First-principles data

Formula, Space group, System, experimental value, Method, Remark, Result
WMoRh2, I4/mmm, "neutral Rh vacancy, 32-atom cell, from the pure elements", -, HSE06, doubtful: it includes the strain energy of another functional's geometry, defect formation energy 4.28 eV
LaSc5Zn4(101) slab, P4/mmm, 9.8 Å thick, -, HSE06, -, work function φ 3.48 eV
InAlGaSe3, Cm, -, -, r²SCAN+D3(BJ), -, ΔE_f -0.69 eV atom⁻¹
Hf2RhAu3, P4mm, "neutral vacant Au site (VAu) (next to 1 Au, 5 Hf and 4 Rh), 24-atom cell, μ_i = μ_i(pure element)", -, PBEsol, doubtful, defect formation energy 2.06 eV
LaAu2Ge2, I4/mmm, "substitutional Pd impurity at the Au site (PdAu), 1 of 10 replaced", -, PBEsol, -, "near-Fermi-level density of states (DOS, window half-width ≈ 0.4 eV) 0.306 states/eV per atom"
Zr3Au2Al, Fd-3m, "substitutional Zn impurity at the Au site (ZnAu), 1 of 8 replaced", -, WC, doubtful: it includes the strain energy of another functional's geometry, substitutional energy 0.53 eV
Zr4CoPt, I422, "(100) surface, 6.5 Å film", -, r²SCAN+rVV10, -, work function φ 3.05 eV
Zr2V3Ru(10-10) slab, P6_3/mmc, 13.6 Å thick, -, HSE06, -, "near-Fermi-level density of states (DOS, window half-width ≈ 0.2 eV) 0.540 states/eV per atom"
Sc6Sb5Te, C2/m, -, -, HSE06, -, calculated band gap 0.00 eV
NiAu3, C2/m, "substitutional Mn impurity at the Ni site (MnNi), 1 of 8 replaced", -, PBEsol, -, "near-Fermi-level density of states (DOS, window half-width ≈ 0.4 eV) 0.695 states/eV per atom; spin polarization ratio near the Fermi energy -3.36 %; total magnetic moment per cell 4.294 μB; highest spin magnetic moment among all atomic sites 4.116 μB"
A15 V3Sb, Pm-3n, "substitutional Bi impurity at the Sb site (Bi_Sb), 1 of 8 replaced", -, optB88-vdW, doubtful: it includes the strain energy of another functional's geometry, substitutional energy 1.39 eV
Mg2IrSi2, P4/mbm, "neutral vacant Mg site (VMg), 40-atom simulation cell", -, OFR2, -, "near-Fermi-level density of states (DOS, window half-width ≈ 0.4 eV) 0.246 states/eV per atom"
SrZrO3, Pmc21, -, SrZrO3 (Pnma): volume = 13.79 Å³/atom (diffraction), r²SCAN, -, mean atomic volume 14.0 Å³ per atom
Pt4PdAu, P4/mmm, -, -, PET-MAD-S 1.6 (machine-learned potential), -, ΔE_f 0.00 eV atom⁻¹
Sc5IrNi4(101) slab, P4/mmm, 9.2 Å thick, -, r²SCAN+rVV10, -, calculated band gap 0.00 eV
Sc5Co2Au, Fmmm, "neutral Co-on-Au antisite defect (CoAu), 32-atom simulation cell", -, HSE06, -, "near-Fermi-level density of states (DOS, window half-width ≈ 0.4 eV) 0.628 states/eV per atom"